Computed values

Within r2SCAN+U, Cs₂KNiF₆ in I4/mmm is found to have a highest mode slope of 8.3 cm-1/GPa, a highest mode Gruneisen parameter of 0.56, a least Gruneisen parameter of modes from 50 cm-1 of 0.53 and a bulk modulus of 41 GPa. Ni2SbTe2 in P63/mmc was studied in r2SCAN+rVV10, where its highest mode slope equals 3.0 cm-1/GPa, its highest mode Gruneisen parameter equals 0.56, its least Gruneisen parameter of modes from 50 cm-1 equals 0.29 and its bulk modulus equals 42 GPa. Within r2SCAN+rVV10, Mg2Cd2TeSe3 in C2 is found to have a highest mode slope of 9.5 cm-1/GPa, a highest mode Gruneisen parameter of 1.59, a least Gruneisen parameter of modes from 50 cm-1 of -1.1 and a bulk modulus of 49 GPa. Within r2SCAN+rVV10, KNiPS4 in P42/mnm is found to have a highest mode slope of 5.0 cm-1/GPa, a highest mode Gruneisen parameter of 0.15, a least Gruneisen parameter of modes from 50 cm-1 of -0.21 and a bulk modulus of 19 GPa. apatite-type Ba₁₀(PO₄)₆S was studied in DFT (r2SCAN), where its highest mode slope equals 6.6 cm-1/GPa, its highest mode Gruneisen parameter equals 0.40, its least Gruneisen parameter of modes from 50 cm-1 equals 0.1 and its bulk modulus equals 66 GPa. Within DFT (r2SCAN), CuZn2AlS4 in I-42m is found to have a highest mode slope of 7.1 cm-1/GPa, a highest mode Gruneisen parameter of 1.35, a least Gruneisen parameter of modes from 50 cm-1 of -0.1 and a bulk modulus of 83 GPa. Within DFT (r2SCAN), C49 TiSi2 in Cmcm is found to have a highest mode slope of 3.9 cm-1/GPa, a highest mode Gruneisen parameter of 1.06, a least Gruneisen parameter of modes from 50 cm-1 of 0.98 and a bulk modulus of 130 GPa. In experiments on TiSi2 (Fddd), the bulk modulus is 148.9 GPa (single crystal, Hill average of Nakamura's measured elastic constants). Mn₅SiB₂ in I4/mcm was studied in DFT (r2SCAN), where its highest mode slope equals 3.7 cm-1/GPa, its highest mode Gruneisen parameter equals 0.98 and its bulk modulus equals 164 GPa.